First-principles data

Crystal, Symmetry, System, observed, Method, Remark, Calculated band gap [eV]
Rb2ZrBr6, Fm-3m, -, -, DFT-HSE06, -, 3.92
Heusler TiFe2Sn, -, -, -, WC, -, 0.00
Zr2Ti4MoN7, C2/m, "(001) surface, 13.5 Å film", -, MS0, -, 0.00
SnTe5, Cmcm, -, -, sX-LDA, -, 0.00
TiTa2Ru4Al, R-3m, "(11-20) facet, 4.3 Å film", -, DFT-r2SCAN, -, 0.00
Mg2AuAg, Fm-3m, "(110) surface, 18.5 Å film", -, HISS, -, 0.00
half-Heusler ScNiSb, -, "(110) facet, 10.7 Å film", bulk ScNiSb (F-43m): band gap 0.38 eV (Arrhenius fit of resistivity), DFT-PBEsol, -, 0.00
MgAg2Cu, Fm-3m, "(110) surface, 11.1 Å film", -, DFT-HSE06, -, 0.00
Cs2Ag2TiTe4, P2, -, -, DD-RSH-CAM, -, 1.87
Ni3In4, C2/m, "(110) facet, 3.9 Å film", -, DFT-PBEsol, -, 0.00
RuPSe, P21/c, "(010) facet, 11.8 Å film", -, sX-LDA, doubtful: the gap is so narrow that the bands may be crossed or inverted, 0.14
La2Cu3Si, P63/mmc, -, -, DFT-r2SCAN, -, 0.00
YScAu2Ga2, -, "(11-20) film, about 9 Å thick, with Hg for the outermost Au", -, DFT-HSE06, -, 0.00
LuScMnFe3C4, C2, -, -, DFT-r2SCAN, -, 0.00
BaGaAl, P-6m2, "(11-20) facet, 8.9 Å film", -, vdW-DF-C09, -, 0.00
Ag3SiTe4, Pmn21, -, -, HSE03, -, 0.00
ScIn2Se4, R-3m, "sheet, 2 layers", -, HSE06+D3(BJ), -, 0.00
HfAu5, C2/m, "(100) facet, 8.8 Å film", -, BEEF-vdW, -, 0.00
HfTiCoIn, P4mm, -, -, DFT-HSE06, -, 0.00
CsClF, I4/mmm, -, -, DFT-PBEsol, -, 3.19
orthorhombic TlO4Cl, Pnma, "(001) facet, 7.5 Å film", -, HSEsol+SOC, -, 5.94
TaNb2Mo3, P4/mmm, "(110) facet, 6.8 Å film", -, DFT-HSE06, -, 0.00
IrRhNi2Al4, -, "(11-20) film, about 8 Å thick ({110} on the underlying cubic axes), with Ga for the outermost Al", -, DFT-r2SCAN, -, 0.00
Hf2ZrS4Se2, Cm, -, -, HSE06+D3, -, 1.49